How well do first-principles methods describe GdAuCu4 (F-43m)?

Lattice constant a. Calculations give 7.04 Å with GGA-PBEsol. In the lab it is 7.143 Å (polycrystal, 295 K, powder X-ray diffraction) and 7.138 Å (AuBe5 type, 298 K, annealed at 500 C, value read from a graph, X-ray powder diffraction).